Simulation summary

Within r2SCAN, Ti3TaNb4Ru8 (P4mm, No. 99) is found to have a V/N of 15.3 A^3/atom.

A sheet of MoTe2 (+3.6% biaxial strain in its plane) was studied in PET-OMat-S (machine-learned potential) (remark: without LO-TO splitting), where its maximum zone-center phonon frequency (no LO-TO splitting) equals 279 1/cm.

Within LDA, HfGeO4 (Pmmn, No. 59) is found to have an effective mass of electrons of 0.34 mₑ.

Within rev-vdW-DF2, Nb4C3Si MAX phase is found to have a near-Fermi-level density of states (DOS, window half-width ≈ 0.4 eV) of 0.408 states/eV per atom.

Within PBEsol, NbW2Mo2 (Fmmm) is found to have a near-Fermi-level density of states (DOS, window half-width ≈ 0.2 eV) of 0.493 states/eV per atom.

Within HSE06, NaYF4 (R-3m, No. 166) (+0.5% uniaxial strain along [0001]) is found to have a calculated VBM–CBM gap of 8.83 eV.

Within rev-vdW-DF2, YZnTlC2 (P-4m2, No. 115) (on the lattice of ScZnTlC2) (remark: doubtful) is found to have a near-Fermi-level density of states (DOS, window half-width ≈ 0.2 eV) of 0.283 states/eV per atom.

NaLaMn2O6 (P4/mmm, No. 123) was studied in MACE-MPA-0 (machine-learned potential) (remark: not the ground state), where its V/N equals 11.5 A^3/atom.

Within PBEsol, rutile MnF2 (on the lattice of FeF2) is found to have a largest single-site spin moment (m_max) of 4.851 Bohr magnetons. When unstrained MnF2 (rutile, P42/mnm) is measured, the ordered moment is 5 μB (for Mn).

Within SevenNet-0 (machine-learned potential), anatase-type ZrO2 (-1% biaxial strain in the (001) plane) is found to have a V/N of 14.8 A^3/atom. In experiments on unstrained ZrO2 (P21/c), the volume is 11.70 Å³/atom (diffraction).

LiCl (P63/mmc, No. 194) was studied in PBE, where its V/N equals 17.0 A^3/atom. In the lab, LiCl (Fm-3m) shows a volume of 17.00 Å³/atom (diffraction).

GaAl6BAs8 (P-42m, No. 111) was studied in PET-OMAD-S (machine-learned potential), where its ΔH_f equals -0.30 eV atom⁻¹.